{"compound": "geikielite (magnesium metatitanate)", "method": "DFT (r2SCAN)", "remark": "without LO-TO splitting", "ω_max(Γ) [cm⁻¹]": 717, "measured": "highest zone-centre phonon 714 cm⁻¹ (powder, 293 K, Raman spectroscopy)"}
{"compound": "MnPd", "space_group": "Pm-3m", "method": "PET-OMat-S (machine-learned potential)", "remark": "not the ground state; without LO-TO splitting", "ω_max(Γ) [cm⁻¹]": 194}
{"compound": "gallium(II) telluride (GaTe)", "system": "two-dimensional structure, isotropic in-plane strain of -1%", "method": "DFT (PBEsol)", "remark": "without LO-TO splitting", "ω_max(Γ) [cm⁻¹]": 292}
{"compound": "α-LiAlO2", "space_group": "R-3m", "system": "at 6 GPa", "method": "DFT (PBE)", "remark": "without LO-TO splitting", "ω_max(Γ) [cm⁻¹]": 720}
{"compound": "ordered AlP0.6Sb0.4", "space_group": "R3m", "method": "PET-OMat-S (machine-learned potential)", "remark": "without LO-TO splitting", "ω_max(Γ) [cm⁻¹]": 425}
{"compound": "CdZnHg2Te4", "space_group": "P-42m", "system": "+2% uniaxial strain along [001]", "method": "Stillinger-Weber (force field)", "remark": "without LO-TO splitting", "ω_max(Γ) [cm⁻¹]": 247}
{"compound": "NbSnO4", "space_group": "R-3m", "method": "SevenNet-l3i5 (machine-learned potential)", "remark": "without LO-TO splitting", "ω_max(Γ) [cm⁻¹]": 573}
{"compound": "wurtzite cuprous chloride", "system": "+1.6% [1-100] uniaxial strain, lateral dimensions fixed", "method": "DFT (PBE)", "remark": "without LO-TO splitting", "ω_max(Γ) [cm⁻¹]": 238, "measured": "unstrained CuCl (F-43m): highest zone-centre phonon 166 cm⁻¹ (4.2 K, inelastic neutron scattering)"}
{"compound": "RuPt", "space_group": "P4/mmm", "system": "on the lattice of FeRu", "method": "DFT (PBE)", "remark": "without LO-TO splitting", "ω_max(Γ) [cm⁻¹]": 326}
{"compound": "CdCu2O3", "space_group": "P3m1", "method": "SevenNet-l3i5 (machine-learned potential)", "remark": "without LO-TO splitting", "ω_max(Γ) [cm⁻¹]": 448}
{"compound": "Sr2Hg4CdAl", "space_group": "R-3m", "method": "PET-OMAD-S (machine-learned potential)", "remark": "without LO-TO splitting", "ω_max(Γ) [cm⁻¹]": 136}
{"compound": "ordered Cs0.5K0.5Cl", "space_group": "Cmcm", "method": "PET-MAD-S 1.6 (machine-learned potential)", "remark": "without LO-TO splitting", "ω_max(Γ) [cm⁻¹]": 193}
{"compound": "MgZnSSe", "space_group": "P3m1", "method": "DFT (PBE)", "remark": "without LO-TO splitting", "ω_max(Γ) [cm⁻¹]": 333}
{"compound": "RbVCl3", "space_group": "P6_3/mmc", "method": "DFT (r2SCAN)", "remark": "without LO-TO splitting", "ω_max(Γ) [cm⁻¹]": 334}
{"compound": "portlandite (CaH2O2)", "system": "+1.5% (0001) biaxial strain", "method": "PBE+D3(BJ)", "remark": "without LO-TO splitting", "ω_max(Γ) [cm⁻¹]": 3717, "measured": "unstrained CaH2O2 (portlandite, P-3m1): highest zone-centre phonon 3640 cm⁻¹ (powder, FTIR transmittance in KBr pellet)"}
{"compound": "InAgTi2O6", "space_group": "I-42m", "method": "MACE-MPA-0+D3(BJ) (machine-learned potential)", "remark": "without LO-TO splitting", "ω_max(Γ) [cm⁻¹]": 782}
{"compound": "PtSiCSn", "space_group": "R3m", "system": "pressurized to 16 GPa", "method": "rev-vdW-DF2", "remark": "without LO-TO splitting", "ω_max(Γ) [cm⁻¹]": 835}
{"compound": "hafnium(IV) telluride (HfTe2)", "space_group": "P-3m1", "method": "r2SCAN+rVV10", "remark": "without LO-TO splitting", "ω_max(Γ) [cm⁻¹]": 181}
{"compound": "1T-SnSe2", "space_group": "P-3m1", "system": "-2.25% uniaxial strain along [0001], other dimensions held", "method": "MACE-MPA-0+D3(BJ) (machine-learned potential)", "remark": "without LO-TO splitting", "ω_max(Γ) [cm⁻¹]": 212}
{"compound": "Cs3AuS", "space_group": "P6_3/mmc", "method": "DFT (PBEsol)", "remark": "without LO-TO splitting", "ω_max(Γ) [cm⁻¹]": 227}
{"compound": "cubic La2O3", "space_group": "Ia-3", "method": "DFT (PBEsol)", "remark": "without LO-TO splitting", "ω_max(Γ) [cm⁻¹]": 508, "measured": "La2O3 (P-3m1): highest zone-centre phonon 408 cm⁻¹ (single crystal, Raman spectroscopy)"}
{"compound": "PtCoAl2", "space_group": "Fm-3m", "method": "SevenNet-0 (machine-learned potential)", "remark": "without LO-TO splitting", "ω_max(Γ) [cm⁻¹]": 246}
{"compound": "NiRu", "space_group": "P4/mmm", "system": "at the lattice parameters of NiFe", "method": "PET-OMat-S (machine-learned potential)", "remark": "without LO-TO splitting", "ω_max(Γ) [cm⁻¹]": 301}
{"compound": "RuIrGeSi", "space_group": "P4mm", "system": "+1% (001) biaxial strain", "method": "DFT (PBEsol)", "remark": "without LO-TO splitting", "ω_max(Γ) [cm⁻¹]": 386}
{"compound": "ZrCuGa2", "space_group": "P4/nmm", "method": "PET-MAD-S 1.6 (machine-learned potential)", "remark": "without LO-TO splitting", "ω_max(Γ) [cm⁻¹]": 252}
{"compound": "α-aluminium oxide", "space_group": "R-3c", "system": "pressurized to 10 GPa", "method": "PET-MAD-S 1.6 (machine-learned potential)", "remark": "without LO-TO splitting", "ω_max(Γ) [cm⁻¹]": 785, "measured": "Al2O3 (corundum, R-3c) at ambient pressure: highest zone-centre phonon 751 cm⁻¹ (ceramic, Raman backscattering)"}
{"compound": "Cs2PdI6", "space_group": "Fm-3m", "system": "+1% uniaxial strain along [110]", "method": "MACE-MPA-0 (machine-learned potential)", "remark": "without LO-TO splitting", "ω_max(Γ) [cm⁻¹]": 183}
{"compound": "rock-salt lithium hydride", "system": "-2% uniaxial deformation along [111]", "method": "DFT-LDA", "remark": "without LO-TO splitting", "ω_max(Γ) [cm⁻¹]": 673, "measured": "unstrained LiH (Fm-3m): highest zone-centre phonon 592.4 cm⁻¹"}
{"compound": "zirconium chloronitride (ZrNCl)", "system": "two-dimensional structure, isotropic in-plane strain of -2.4%", "method": "WC", "remark": "without LO-TO splitting", "ω_max(Γ) [cm⁻¹]": 716}
{"compound": "spinel Y2CdS4", "space_group": "Fd-3m", "system": "-1.5% biaxial strain in the (001) plane", "method": "DFT (PBEsol)", "remark": "without LO-TO splitting", "ω_max(Γ) [cm⁻¹]": 337}
{"compound": "3R-calcium disilicide", "method": "DFT (r2SCAN)", "remark": "without LO-TO splitting", "ω_max(Γ) [cm⁻¹]": 425, "measured": "CaSi2 (layered Zintl phase, R-3m): highest zone-centre phonon 415 cm⁻¹ (powder, Raman spectroscopy)"}
{"compound": "ordered W0.5Mo0.5Se2", "space_group": "P-6m2", "system": "+3.6% biaxial (0001) strain at constant perpendicular cell length", "method": "PBE+D3(BJ)", "remark": "without LO-TO splitting", "ω_max(Γ) [cm⁻¹]": 336}